Simulation summary

Within r²SCAN+D4, triclinic CuNbBr₆ [P1, No. 1] is found to have an energy above competing phases of 1 meV/atom.
Within r2SCAN meta-GGA, cubic Rb₂PdF₆ [Fm3̄m, No. 225] is found to have a volume of 17.3 Å³ per atom. Measurements on it find a volume of 17.48 Å³/atom (diffraction).
Within rev-vdW-DF2, La3GaI4 [Immm] is found to have a magnetic moment of 0.00 μB per atom.
Within r2SCAN meta-GGA, tetragonal RbMnAs [P4/nmm, No. 129] is found to have a spin polarisation of a current along its best direction of 0.0 %, a largest altermagnetic splitting of 0.00 eV and a mean altermagnetic splitting of 0.000 eV.
Within HSE06 hybrid DFT, TaRuP [F-43m] is found to have a theoretical least direct gap of 2.29 eV.
orthorhombic KPdCrF₆ [Pmmm, No. 47] (transition: Néel) was studied in PBE force theorem, Monte Carlo, where its Néel temperature by the force theorem equals 136 K.
Within r2SCAN meta-GGA, rhombohedral Ba₂Mg(BO₃)₂ [R3̄m, No. 166] is found to have a density of 5.05 g/cm³, an energy above competing phases of -32 meV/atom and a cohesive energy of 6.22 eV/atom.
Within HSEsol, KTP-type potassium germanyl phosphate is found to have a theoretical band gap of 5.87 eV.
monoclinic Dy₄Ni₂InGe₄ [C2/m, No. 12] was studied in GGA-PBE, where its density equals 8.84 g/cm³, its energy above competing phases equals -18 meV/atom and its states at Fermi level equals 0.32 per eV per atom.
Within r²SCAN+rVV10, orthorhombic TlZnCl₃ [Cmcm, No. 63] is found to have a volume of 23.2 Å³ per atom.
Within r2SCAN meta-GGA, KAu [P63/mmc] is found to have a magnetic moment of 0.00 μB per atom.
NaScF4 [P2/c] was studied in r2SCAN meta-GGA, where its formation energy equals -3.85 eV per atom.
Within HSE06 hybrid DFT, monoclinic Bi₂OCl₂F₂ [C2/m, No. 12] is found to have a theoretical least direct gap of 4.13 eV.
Within r2SCAN meta-GGA, monoclinic ordered Rb₀.₅Na₀.₅BeF₃ [P2₁, No. 4] is found to have a theoretical least direct gap of 7.54 eV.
Within r²SCAN+U, hexagonal Co₂Cr₃O₁₂ [P622, No. 177] (no spin) is found to have a density of 3.29 g/cm³.
CsTlY2Te4 [P63/mmc] was studied in r²SCAN+rVV10, where its formation energy equals -1.46 eV per atom.
Within HSE06 hybrid DFT, orthorhombic CsKPt₃Se₄ [Fdd2, No. 43] is found to have a theoretical band gap of 2.20 eV.
cubic thallium(I) arsenate (Tl₃AsO₄) [I4̄3m, No. 217] was studied in r2SCAN meta-GGA, where its volume equals 19.5 Å³ per atom.
Within r²SCAN+rVV10, orthorhombic Pb₄HgS₅ [Amm2, No. 38] is found to have a density of 7.52 g/cm³, an energy above competing phases of 29 meV/atom and a cohesive energy of 3.41 eV/atom.
Within diffusion Monte Carlo on cohesion (with LDA's fixed nodes, against r²SCAN), rhombohedral MgBe₄CN₂ [R3̄m, No. 166] is found to have a correction by diffusion Monte Carlo to the cohesive energy of -0.22 eV per atom.
tetragonal LiMoF₄ [I4₁md, No. 109] was studied in r²SCAN+U, where its largest atomic moment equals 1.69 μB, its magnetisation equals 0.00 T and its lead of parallel spins over the best other order equals -1 meV per magnetic atom.
Within r²SCAN+D4, monoclinic S₃O₄F₆ [C2, No. 5] is found to have a volume of 13.9 Å³ per atom.
Within HSE06 hybrid DFT, monoclinic CsNa₂AuS₂ [C2/c, No. 15] is found to have a theoretical least direct gap of 3.52 eV, a density of 4.43 g/cm³ and an energy above competing phases of 23 meV/atom.
hexagonal KZnSb [P6₃/mmc, No. 194] was studied in r2SCAN meta-GGA, where its formation energy equals -0.53 eV per atom.